Calculated properties

dielectric-dependent range-separated hybrid r2SCAN run on C on As's site in free-standing monolayer arsenene (buckled honeycomb) (remark: such values missed their lab check) finished: E(0/+1) - E_VBM = 0.48 eV, E_CBM - E(0/+1) = 2.60 eV, vacuum-referenced (+1/0) charge transition level = -5.81 eV, E(-1/0) - E_VBM = 2.40 eV, E_CBM - E(-1/0) = 0.68 eV, vacuum-referenced (0/-1) charge transition level = -3.89 eV
HSE06 hybrid DFT run on ScCu2 (I4/mmm) (remark: not checked against measurements) finished: S_F, summed over both spins = 21.6 Å⁻², average Fermi velocity = 7.59 ×10⁵ m/s, N(E_F) = 0.295 states/(eV atom)
RPBE run on CaNi2P2 (I4/mmm, no. 139) (remark: not checked against measurements) finished: S_F, summed over both spins = 24.2 Å⁻², average Fermi velocity = 5.09 ×10⁵ m/s, N(E_F) = 0.448 states/(eV atom)
optB88-vdW//r2SCAN+rVV10 run on clean W(110) surface, reaction Mo(cht)(CO)3 → Mo(cht)(CO)2* + CO* (Mo(cht)(CO)3 = tricarbonyl(cycloheptatriene)molybdenum) at a full inhibitor layer of trimethoxy(propyl)silane (bound by Si(nPr)(OMe)3 → SiC5H13O2* + CH2O* + ½ H2; 2.0 per nm²), slab cell with a surface area of 1.48 nm² (remark: not checked against measurements; from a constrained structure, not a true saddle; the inhibitors move aside, over an unknown barrier) finished: transition-state energy referenced to the reactants at infinite separation = 0.37 eV, activation energy from the adsorbed state = 1.44 eV, ΔE_TS, inhibited minus uninhibited surface, each at its best site = 5.18 eV
DD-r2SCAN run on bixbyite indium oxide, Cr substituting for In (Cr_In), In site in a shell of 6 O, mean radius 2.19 Å, charge states +2 and +1 with net moments of 1 μB and 2 μB respectively (remark: the host also self-traps holes; from an extrapolated curve; such barriers missed their lab check, and real ones can be far lower) finished: classical barrier to hole trapping by the defect in charge state +1, from configuration-coordinate curves = 0.03 eV, Marcus barrier for hole capture in charge state +1 = 0.04 eV
r2SCAN meta-GGA run on TaNiB2 (Pnma, no. 62), lattice parameters b < a < c finished: lattice parameter a = 5.992 Å, lattice constant b = 3.108 Å, c-axis lattice parameter = 8.132 Å [expt.: a = 6.041, b = 3.104, c = 8.171 Å (diffraction, on the paper's own axes)]
HSE06 on r2SCAN geometries run on aluminum phosphide (F-43m, no. 216), perfect dislocation of pure screw character, Burgers vector 1/2⟨110⟩, line along ⟨110⟩, core structure: glide set, reconstructed with a double period, dipole array with cores 19 Å apart (remark: not checked against measurements) finished: dislocation energy per unit length, including core and elastic contributions = 0.905 eV/Å
HSE06 ΔSCF on r2SCAN geometries run on alpha-quartz GeO2 (P3121), vacancy of Ge, charge -2, atom: Ge with 5 O at 1.80 to 1.91 Å and 1 Ge at 2.70 Å, 1.9 Å from the defect (remark: such values missed their lab check) finished: binding-energy shift of the Ge 2p photoemission peak from its position in the defect-free material = -1.66 eV
optB86b-vdW run on a stack of α-In2Se3 (fourfold side down), α-In2Se3 (fourfold side down) and α-In2Se3 (fourfold side up) (bottom to top) in AbBcA BaAcB AcBbA stacking, sites lettered from the bottom, anions in capitals (remark: not checked against measurements; rough, as the gap is nearly or fully closed) finished: difference in mean electrostatic potential at the atomic sites (layer 2 minus layer 1, counted from the bottom) = -769.8 mV, difference in mean electrostatic potential at the atomic sites (layer 3 minus layer 2, counted from the bottom) = 86.5 mV
B2GP-PLYP-D3(BJ)//ωB97X-D3(BJ) run on gas-phase dissociative ionization e⁻ + GeMe(OMe)3 → GeMe(OMe)2 + OCH3⁺ (rearranged) + 2 e⁻ (remark: not checked against measurements) finished: thermodynamic threshold energy at 0 K = 11.18 eV
r2SCAN meta-GGA run on Rh_Ni in a-Ni50Zr50, mean across local environments, one per site (remark: not checked against measurements; a learned potential made the glass; only 2 sites gave a value) finished: E_f of the substitutional defect relative to bulk Rh and bulk Ni = -0.81 eV
RPBE run on Nb2B3 (Cmcm, no. 63) (remark: not checked against measurements) finished: ballistic conductance per unit area across the (111) plane = 0.721 ×10¹⁵ S/m², ⟨G/A⟩ in the ballistic limit, averaged over all plane normals = 0.688 ×10¹⁵ S/m²
ωB97M-V//r2SCAN+rVV10 run on HBr on a free-standing WSe2 monolayer, 0.66 intact molecules per nm² (remark: not checked against measurements) finished: ΔE_ads (negative means binding) = -0.18 eV
HSE06 hybrid DFT run on m-hafnium oxide, Sc substituting for Hf (Sc_Hf), charge 0, spin 1/2, about C1 symmetry, nucleus: O with 3 Hf at 2.03 to 2.16 Å, 2.77 Å from the atom with the most spin (remark: a lower, rearranged state exists) finished: spin-up minus spin-down p occupation in the atom's PAW sphere = 0.046 electrons
optB88-vdW//rev-vdW-DF2 run on surface reaction CNH2(a) → NH2(a) + C(a) over Al-terminated CuAl2(001) (θ phase) (remark: not checked against measurements) finished: reaction energy for separately adsorbed reactants and products = -1.08 eV
ωB97M-V/SMD//B3LYP-D4 with no outer waters run on aqueous conversion of [SnF3(OH)(H2O)2] (octahedral, singlet) to [SnF3(OH)(H2O)3] (pentagonal bipyramidal, singlet), liquid water as the balancing species (remark: not checked against measurements) finished: standard Gibbs free energy change at 25 °C = 28.1 kJ/mol